EuGeLi$_{2}$S$_{4}$ [I$\bar{4}$2m, #121] was studied in vdW-DF2, where its formation energy from the elements equals -1.38 eV per atom. In the lab, YbFeO3 (Pnma) shows an optical gap of 2.1 eV (orthorhombic). Within HSEsol, orthoferrite ytterbium ferrite is found to have a calculated E$_{gap}$ of 3.54 eV. When I6TeTl2 (P21/c) is measured, a = 7.765, b = 8.174, c = 13.756 Å (X-ray powder diffraction, on the paper's own axes). I$_{6}$TeTl$_{2}$ [P2$_{1}$/c, #14] was studied in PBE0, where its length of lattice vector a equals 7.940 Å, its unit-cell parameter b equals 8.756 Å, its cell parameter along the c axis equals 13.724 Å and its crystallographic angle β equals 124.59 degrees. Within r2SCAN0, Ag$_{2}$KS$_{4}$Sb [I$\bar{4}$2m, #121] is found to have a formation energy from the elements of -0.56 eV per atom. Experiment gives PbS (Fm-3m) a bulk modulus of 58.6 GPa (galena, 298 K, adiabatic, from single-crystal constants). Within optB88-vdW, galena (lead sulfide) [Fm$\bar{3}$m, #225] is found to have a bulk modulus K of 56 GPa. When InLa4S9Sb (P41212) is measured, the volume is 24.90 Å³/atom (293 K, diffraction). Within RPBE, InLa$_{4}$S$_{9}$Sb [P4$_{1}$2$_{1}$2, #92] is found to have an atomic volume of 26.7 Å³/atom. zircon-type YAsO4 [I41/amd] was studied in DFT-HSE06, where its formation energy from the elements equals -2.52 eV per atom. In the lab, GdAlO3 (Pnma) shows a volume of 10.38 Å³/atom (295 K, diffraction). gadolinium aluminate perovskite was studied in rev-vdW-DF2, where its atomic volume equals 10.5 Å³/atom. In experiments on LiInS2 (Pna21), the band gap is 3.72 eV (orthorhombic wurtzite-type (beta-NaFeO2 type), single crystal, 80 K, optical absorption edge). Within DD-RSH-CAM with spin-orbit coupling, LiInS2 [Pna21] (on the r2SCAN structure) is found to have a calculated direct gap E$_{g}$^dir of 4.09 eV. Within revPBE+D3, La5Si3 [I4/mcm] is found to have a formation energy from the elements of -0.66 eV per atom. Within DFT-r2SCAN, sinoite (disilicon dinitride oxide) is found to have a bulk modulus K of 136 GPa. CsLaO$_{12}$P$_{4}$ [P2$_{1}$, #4] was studied in r2SCAN+D4, where its formation energy from the elements equals -2.69 eV per atom. As measured, Pb3Zr5 (P63/mcm) has a = 8.529, c = 5.852 Å (diffraction). Pb$_{3}$Zr$_{5}$ [P6$_{3}$/mcm, #193] was studied in revPBE, where its length of lattice vector a equals 8.701 Å and its cell parameter along the c axis equals 5.908 Å. As measured, BaF2 (Fm-3m) has a = 6.2 Å (cF12). Within PBE0, fluorite-type barium fluoride is found to have a length of lattice vector a of 6.205 Å. Fe$_{4}$O$_{5}$ [Cmcm, #63] was studied in DFT-PBEsol (remark: in its own antiferromagnetic order), where its net magnetic moment μ equals 0.00 μB per atom. As measured, LiCl (Fm-3m) has a cohesive energy of 689.66 kJ/mol (298.15 K, atomisation enthalpy at 298 K). rock-salt lithium chloride [Fm$\bar{3}$m, #225] (at the r2SCAN geometry) was studied in RPA, where its crystal cohesive energy equals 3.39 eV per atom.